At the DFT-PBEsol level, an isolated sheet of TiSTe shows a density of electronic states g(E) within roughly 0.2 eV on either side of the Fermi level of 0.309 states/eV per atom. At the BLYP level, Ag3CuNi2Sn2 (P-4m2) (+1.6% uniaxial strain along [100]) shows a density of electronic states g(E) within roughly 0.2 eV on either side of the Fermi level of 0.446 states/eV per atom. At the DFT-r2SCAN level, PtMoTe4 (P-6m2) shows a density of electronic states g(E) within roughly 0.2 eV on either side of the Fermi level of 0.407 states/eV per atom. At the DFT-PBEsol level, hexagonal ZrS (P6<sub>3</sub>/mmc) shows a density of electronic states g(E) within roughly 0.2 eV on either side of the Fermi level of 0.416 states/eV per atom. According to DFT-PBE, tetragonal ordered Ta<sub>0.6</sub>Nb<sub>0.4</sub>C (I4/mmm) has a density of electronic states g(E) within roughly 0.2 eV on either side of the Fermi level of 0.338 states/eV per atom. According to DFT-PBEsol, an isolated sheet of SnNbS<sub>4</sub> has a density of electronic states g(E) within roughly 0.2 eV on either side of the Fermi level of 0.455 states/eV per atom. At the DFT (LDA) level, SnCd2SeTe2 (P-3m1) shows a density of electronic states g(E) within roughly 0.2 eV on either side of the Fermi level of 0.176 states/eV per atom. According to optB88-vdW, hcp Li (P63/mmc) (+2.4% biaxial strain in the (11-20) plane) has a density of electronic states g(E) within roughly 0.2 eV on either side of the Fermi level of 0.489 states/eV per atom, an average electron speed at the Fermi level of 8.023 10⁵ m/s, a strain energy of 1.975 meV per atom and a ⟨σ<sub>∥</sub>⟩ (tension positive) of 0.657 GPa. In experiments on Au2Mn (I4/mmm), the ordered moment is 3.04 μB (tetragonal, for Mn, 290 K). According to rSCAN, tetragonal Au<sub>2</sub>Mn (I4/mmm) has a density of electronic states g(E) within roughly 0.2 eV on either side of the Fermi level of 0.317 states/eV per atom, an average electron speed at the Fermi level of 8.673 10⁵ m/s, a spin polarisation in the vicinity of the Fermi level of -13.44 % and a maximum local spin moment of 4.110 Bohr magnetons. According to PBEsol+U, rhombohedral NiCrLa<sub>2</sub>O<sub>6</sub> (R-3) has a density of electronic states g(E) within roughly 0.2 eV on either side of the Fermi level of 0.497 states/eV per atom, a spin polarisation in the vicinity of the Fermi level of 100 % and a maximum local spin moment of 2.322 Bohr magnetons. At the DFT-PBE level, GeSi4C4Sn (P3m1) (+1.6% biaxial strain in the (11-20) plane) shows a density of electronic states g(E) within roughly 0.2 eV on either side of the Fermi level of 0.148 states/eV per atom, a strain energy of 6.913 meV per atom and a ⟨σ<sub>∥</sub>⟩ (tension positive) of 5.252 GPa. According to DFT-PBE, tetragonal NbBiPb<sub>2</sub>O<sub>6</sub> (P4/mmm) (at the lattice parameters of Ba<sub>2</sub>BiNbO<sub>6</sub>) has a density of electronic states g(E) within roughly 0.2 eV on either side of the Fermi level of 0.161 states/eV per atom. According to DFT-r2SCAN, monoclinic Sn<sub>2</sub>Cu<sub>3</sub>Ni<sub>3</sub> (Pm) ([100] axis strained uniaxially by -3%) has a density of electronic states g(E) within roughly 0.2 eV on either side of the Fermi level of 0.445 states/eV per atom, a strain energy of 3.296 meV per atom and a σ (uniaxial, tension positive) of -2.720 GPa. According to DFT-PBEsol, tetragonal ordered HgS<sub>0.5</sub>Te<sub>0.5</sub> (P4/mmm) (at p = 3 GPa) has a density of electronic states g(E) within roughly 0.2 eV on either side of the Fermi level of 0.432 states/eV per atom, an average electron speed at the Fermi level of 7.430 10⁵ m/s and a H − H(P4/nmm) of 35.17 meV per atom. According to DFT-PBE, tetragonal TaTiO<sub>4</sub> (I-4m2) ([100] axis strained uniaxially by +3%) has a density of electronic states g(E) within roughly 0.2 eV on either side of the Fermi level of 0.425 states/eV per atom, a spin polarisation in the vicinity of the Fermi level of 62.49 %, a maximum local spin moment of 0.544 Bohr magnetons, a strain energy of 1.668 meV per atom and a σ (uniaxial, tension positive) of 2.289 GPa. At the DFT-PBE level, LaSb2As3 (P-6m2) (+1.5% biaxial strain in the (10-10) plane, other dimensions held) shows a density of electronic states g(E) within roughly 0.2 eV on either side of the Fermi level of 0.323 states/eV per atom, a strain energy of 5.135 meV per atom and a ⟨σ<sub>∥</sub>⟩ (tension positive) of 2.046 GPa. According to rev-vdW-DF2, GeTiSSe3 (P3m1) (at 3 GPa) has a density of electronic states g(E) within roughly 0.2 eV on either side of the Fermi level of 0.291 states/eV per atom. At the DFT-PBE level, rhombohedral Nb<sub>2</sub>WV<sub>2</sub>C<sub>5</sub> (R-3m) shows a density of electronic states g(E) within roughly 0.2 eV on either side of the Fermi level of 0.532 states/eV per atom. According to DFT (LDA), orthorhombic Zr<sub>3</sub>CN<sub>2</sub> (Immm) ([001] axis strained uniaxially by +1%) has a density of electronic states g(E) within roughly 0.2 eV on either side of the Fermi level of 0.287 states/eV per atom. At the r2SCAN+rVV10 level, CdIn2GeO6 (P-6m2) shows a density of electronic states g(E) within roughly 0.2 eV on either side of the Fermi level of 0.074 states/eV per atom. At the RPBE level, cubic MoV<sub>4</sub>Ta (F-43m) (remark: doubtful) shows a density of electronic states g(E) within roughly 0.2 eV on either side of the Fermi level of 0.445 states/eV per atom. When MnBaSb2 (I4/mmm) is measured, the ordered moment is 3.95 μB (for Mn, at 4 K, by neutron diffraction, on a single crystal). At the vdW-DF-cx level, tetragonal MnBaSb<sub>2</sub> (I4/mmm) (shear strain of +5.4% between the [110] and [001] directions) (remark: not the ground state) shows a density of electronic states g(E) within roughly 0.2 eV on either side of the Fermi level of 0.782 states/eV per atom, a spin polarisation in the vicinity of the Fermi level of -15.09 % and a maximum local spin moment of 3.868 Bohr magnetons. At the DFT-PBEsol level, trigonal Ga<sub>2</sub>NAs (P3m1) shows a density of electronic states g(E) within roughly 0.2 eV on either side of the Fermi level of 0.135 states/eV per atom. According to DFT (LDA), Hf2ZrNiSi4 (Pm) (+1% uniaxial strain along [010]) has a density of electronic states g(E) within roughly 0.2 eV on either side of the Fermi level of 0.506 states/eV per atom.